DFT results

Formula & Space group & Case & Method & Remark & Result & observed \\
\hline
ordered GaSb$_{0.5}$As$_{0.5}$ & P$\bar{4}$m2 & superlattice, 3/3 stacking & PBE & - & V/N 26.8 Å^3/atom & - \\
titanium diselenide (TiSe$_2$) & - & two-dimensional crystal, parallel-stacked bilayer, Se on top of Se & WC & - & calculated smallest valence-to-conduction band gap at the same k-point 0.678 eV & - \\
Ir$_2$Pd$_3$ & Immm & - & PBEsol & - & mean density of states in a window of roughly ±0.4 eV centred on E$_F$ 1.365 states/eV per atom & - \\
AgNi$_2$Sn & Pmm2 & - & PBE & - & V/N 15.3 Å^3/atom & - \\
molybdenum ditelluride (MoTe$_2$) & - & two-dimensional crystal, double layer, interlayer rotation 180°, Te–Te eclipsed across the interface & HSE06@PBE & - & electron affinity χ 3.46 eV & - \\
ordered SnS$_{0.5}$Te$_{0.5}$ & Pm & - & PBEsol & doubtful: it includes the strain energy of another functional's geometry & formation enthalpy -0.31 eV atom⁻¹ & - \\
TaVCN & P3m1 & - & MACE-MPA-0 (machine-learned potential) & - & V/N 10.2 Å^3/atom & - \\
YGaSc$_4$N$_6$ & P2/m & superlattice, 1/1 stacking & PBE & - & calculated bandgap 0.36 eV & - \\
ordered In$_{0.5}$Ga$_{0.25}$Al$_{0.25}$Sb & P$\bar{4}$m2 & - & MS2 & doubtful: it includes the strain energy of another functional's geometry & formation enthalpy -0.11 eV atom⁻¹ & - \\
CuAgPdSn & P21 & 2 + 2 superlattice & PBE & - & mean density of states in a window of roughly ±0.4 eV centred on E$_F$ 0.348 states/eV per atom & - \\
zinc-blende gallium phosphide & F$\bar{4}$3m & - & PET-OMat-S+D3(BJ) (machine-learned potential) & - & V/N 20.2 Å^3/atom & volume = 20.24 Å³/atom (diffraction) \\
Sb$_2$SeTe$_2$ & - & two-dimensional crystal, parallel-stacked bilayer, Te on top of Se & PBE+D3(BJ) & - & bilayer binding energy 0.243 J/m² & - \\
CoNiCu$_2$ & P2/m & superlattice, 1/1 stacking & MACE-MPA-0 (machine-learned potential) & - & formation enthalpy 0.05 eV atom⁻¹ & - \\
Mn$_2$CoNiSi$_2$ & P$\bar{6}$m2 & superlattice, 1/1 stacking & PBEsol & - & total magnetic moment per atom 0.74 μB/atom & - \\
chalcopyrite CuAlSe2 & I-42d & - & PET-MAD-S 1.6 (machine-learned potential) & - & formation enthalpy -0.76 eV atom⁻¹ & - \\
InSe & - & sheet, two layers, turned 180°, Se over Se & r2SCAN & - & electron affinity χ 4.41 eV & - \\